## RbNdTe4 (P4/nbm)
r2SCAN+rVV10 results
mean atomic volume: 36.3 Å^3/atom
lab value: volume 36.10 Å³/atom (diffraction)

## Cs5Mo4O13(OH)3 (R3)
DFT-r2SCAN results
net magnetic moment μ: 0.00 Bohr magnetons per atom

## CaLaCu2O6 (R32)
a learned potential, on a structure that the potential relaxed and DFT didn't results
volume after relaxation with a machine-learning interatomic potential instead of DFT: 10.86 Å^3/atom
energy of formation ΔE_f from a machine-learned interatomic potential at the geometry optimized with that potential rather than DFT: -1.857 eV per atom
ML-potential decomposition energy (negative if stable, structure relaxed by the potential and not by DFT): 129 meV per atom

## Mg2GeO4 (Fd-3m)
the Wannier-Mott model (on r2SCAN's masses and permittivity) results
Wannier–Mott exciton Rydberg energy Ry*: 0.346 eV
Wannier exciton Bohr radius a_X: 6.6 Å

## Lu2HgS4 (Fd-3m), (100) face, terminated at a different atomic plane
r2SCAN+rVV10 results
remark: may be polar
specific surface energy: 0.81 J/m^2

## ZrCoGa (P-62m)
DFT-r2SCAN results
largest atomic magnetic moment: 0.98 μ_B
modulus of the electron spin polarization P(E_F): 6 %

## LiSi2N3 (Cmc21), V_Si (q = 0) center, Si-rich conditions
DFT-r2SCAN results
energy of formation: 11.47 eV

## junction formed by annealing 40 nm of Si containing 5×10²⁰ cm⁻³ P over a background doping of 1×10¹⁸ cm⁻³ B for 0.001 s at 1250 °C
VASP (r2SCAN) with the Fermi model results
junction movement during drive-in: 7.80 nm
R_sheet: 120 Ω/sq
junction steepness: 0.812 nm/decade
surface concentration of electrically active dopant: 32.3 10¹⁹ cm⁻³